Simulation summary

According to LDA, SnMgO₂ in Cm, #8 (remark: doubtful) has a mh* (harmonic average over directions) of 1.415 mₑ.

According to WC, Au₂V₃S₆Te in P6̄2m, #189 (with the lattice vectors of Ag₂V₃S₆Te) (remark: doubtful: the average over energy may be far from the value at the Fermi level itself, and can even change the other way) has an electronic density of states near the Fermi level (within about 0.4 eV) of 0.448 states/eV per atom.

According to MACE-MPA-0 (machine-learned potential), monoclinic AlGaO₃ has a formation energy per atom of -2.57 eV per atom.

At the optB88-vdW level, ReSTe in R3m, #160 (remark: without LO-TO splitting) shows a highest-frequency Γ mode without LO–TO splitting of 356 cm^-1.

According to PBE, LuSr₂VO₆ in P4/mmm, #123 has a D_calc of 6.086 g/cc, an average nearest-neighbor distance of 2.138 Å, a lattice parameter along the a axis of 4.123 Å, a c of 7.980 Å and a ⟨dNN⟩ (Lu site, 6-fold coordination) of 2.111 Å.

According to SevenNet-0+D3(BJ) (machine-learned potential), MgCdSn₂O₆ in R3, #146 (+0.5% equibiaxial strain in (0001)) has a volume of 12.4 Å³/atom.

At the PBE level, CdInAlO₄ in R3m, #160 (pressurized to 6 GPa) shows a lattice parameter along the a axis of 3.311 Å, a c of 27.06 Å, a D_calc of 6.168 g/cc, an average nearest-neighbor distance of 1.994 Å, a d_min(O–first shell) of 1.839 Å and a first-shell O bond distance (max.) of 2.211 Å.

At the SevenNet-l3i5+D3(BJ) (machine-learned potential) level, In₂SeS in P6̄m2, #187 shows an elastic modulus C44 of 7.57 GPa and a Hill-averaged Poisson ratio of 0.334.

According to PBE, ScVC2 in R-3m (-0.75% biaxial strain in the (0001) plane) has an electronic density of states near the Fermi level (within about 0.2 eV) of 0.218 states/eV per atom, an average band velocity magnitude at EF of 4.167 10⁵ m/s, an E_strain of 1.982 meV per atom and a mean in-plane stress σ∥ (positive = tensile) of -3.412 GPa.

At the PBEsol level, ZrTaTi₂Si₄ in Cmmm, #65 shows a volume of 15.4 Å³/atom.

At the GFN1-xTB (tight binding) level, Pb₄SnSe₄Te in R3m, #160 (-1.5% equibiaxial strain in (0001)) shows an E_strain of 3.052 meV per atom and a mean in-plane stress σ∥ (positive = tensile) of -1.234 GPa.

According to HSE06, Sc₃AlN₄ in Pm, #6 ((010)-plane biaxial strain: -3%, cell clamped out of plane) has a calculated bandgap of 1.86 eV.

At the PBE level, Ni2HfMnO6 in R3 (remark: not the ground state) shows an electronic density of states near the Fermi level (within about 0.2 eV) of 0.781 states/eV per atom, a DOS spin polarization near EF of -8.28 % and a highest spin moment of any atom of 1.301 μB.

According to PBEsol, Mn₅C₂ in C2/c, #15 has a volume of 8.8 Å³/atom. Experiment gives Mn5C2 (C2/c) a volume of 9.66 Å³/atom (298 K, diffraction).

According to LDA, titanium orthosilicate (TiSiO₄) in F4̄3m, #216 (remark: doubtful) has an electron effective mass m* of 3.23 mₑ.

According to MACE-MPA-0 (machine-learned potential), HfVP₂ in Imm2, #44 has a modulus of rigidity (Hill average) of 89.86 GPa, a Young's modulus E in the Hill approximation of 225.0 GPa, a Hill-averaged Poisson ratio of 0.252, a longitudinal wave velocity of the polycrystalline aggregate of 5.910 km s⁻¹, a transverse wave speed cT in a polycrystalline solid of 3.404 km s⁻¹ and a Debye temperature ΘD from the average sound velocity of 450.4 K.

At the PBE level, Ti₂SnMoS₈ in C2/m, #12 shows an electronic density of states near the Fermi level (within about 0.4 eV) of 0.410 states/eV per atom.

According to SevenNet-l3i5 (machine-learned potential), SrScIr₄ in F4̄3m, #216 has a formation energy per atom of -0.47 eV per atom.

According to PET-OMat-S (machine-learned potential), WRu₃ in P6₃/mmc, #194 has a formation energy per atom of -0.07 eV per atom.

At the r2SCAN level, Ta2W3Ge5Si5 in Cm shows an electronic density of states near the Fermi level (within about 0.4 eV) of 0.225 states/eV per atom.

At the HSE06 level, an ultrathin sheet of titanium disulfide (TiS₂) (with the lattice vectors of SnS₂) shows a calculated bandgap of 1.50 eV.

At the PBE level, Li₂PbNAs in P4/mmm, #123 (+0.5% equibiaxial strain in (001)) (remark: without LO-TO splitting) shows a highest-frequency Γ mode without LO–TO splitting of 497 cm^-1.

According to r²SCAN+rVV10, VNbC₂ in P6̄, #174 (remark: doubtful: it includes the strain energy of another functional's geometry) has a formation energy per atom of -0.10 eV per atom.

At the PBE+D3(BJ) level, InGaAlP3 in Cm (+1% uniaxial strain along [010], other dimensions held) shows a mh* (harmonic average over directions) of 0.242 mₑ.

According to PBE0@PBE, BaLiTeF in P4/nmm, #129 (-1.6% equibiaxial strain in (110)) has a calculated lowest direct band-gap energy E_dir of 4.032 eV.

At the r²SCAN+D3(BJ) level, wurtzite GaSb in P63mc shows a volume of 28.3 Å³/atom.

According to PET-OMat-S (machine-learned potential), YZr₂Ni₃Al₃ in Imm2, #44 has a bulk modulus of 116 GPa.

According to GW (G0W0@PBE), epsilon-FeSi in P213 (remark: doubtful: the step to a band edge, which was taken from another method's bands, may not hold here) has a calculated lowest direct band-gap energy E_dir of 0.212 eV. When it is measured, the smallest direct gap is 0.08 eV (single crystal, 4.2 K, infrared reflectivity and THz spectroscopy).

According to GFN1-xTB (tight binding), SnGeC₈ in R3m, #160 has a bulk modulus of 281 GPa.

At the r²SCAN+rVV10 level, CSi₃ in R3, #146 (remark: doubtful: it includes the strain energy of another functional's geometry) shows a formation energy per atom of 0.22 eV per atom.

At the GLLB-SC level, TiSiC2 in P3m1 (+1.2% biaxial strain in the (0001) plane) shows a mh* (harmonic average over directions) of 0.510 mₑ.

According to PBEsol, double perovskite Cs2AgInF6 in Fm-3m (+1.5% uniaxial strain along [001]) (remark: doubtful) has a mh* (harmonic average over directions) of 1.821 mₑ.